r²SCAN predicts that LaYCo2Sn2C in Cm has a reflectance (450 nm) of 44 %, a reflectance (550 nm) of 46 %, a reflectance (633 nm) of 48 % and a reflectance (650 nm) of 49 %.

r2SCAN+U gives F$_4$Mn$_3$O$_2$ in P-1 an energy above hull of 46 meV/atom and a density of 4.32 g/cm³.

r2SCAN+U predicts that cobalt indate in Fd-3m has an energy above hull of 30 meV/atom and a density of 6.53 g/cm³.

r2SCAN+U predicts that Br$_6$MgNpRb in P-31c has a nearest neighbours (Mg–Br) of 2.70 Å, a nearest neighbours (Np–Br) of 2.91 Å and a nearest neighbours (Rb–Br) of 3.45 Å.

r²SCAN predicts that Ca$_2$GaIn in P4/mmm has an absorption of a small sphere in water (400 to 700 nm) of 25 μm²/μm³ and an absorption of a small sphere in water (700 to 1350 nm) of 5.4 μm²/μm³.

r2SCAN+rVV10 gives AlCuSr$_2$ in R3m a plasma frequency of 3.38 eV, a rms Fermi velocity of 4.63 ×10⁵ m/s, a resistivity times mean free path of 22.7 ×10⁻¹⁶ Ω m², a lowest plasma frequency of 3.00 eV, a highest plasma frequency of 3.56 eV and a resistivity times mean free path along best axis of 21.8 ×10⁻¹⁶ Ω m².

r²SCAN gives Rb3Cd2Cl2F5 in I4/mmm a bulk over shear modulus of 2.12, a longitudinal sound speed of 3.71 km/s, a transverse sound speed of 2.00 km/s, a mean sound speed of 2.23 km/s, a Debye temperature of 241 K and a minimum lattice thermal conductivity of 0.57 W/(m K).

r²SCAN gives F$_6$PdPt in P2$_1$/c a volume of 14 Å³/atom. Experimentally, F6PdPt (R-3) has a volume of 13.11 Å³/atom (diffraction).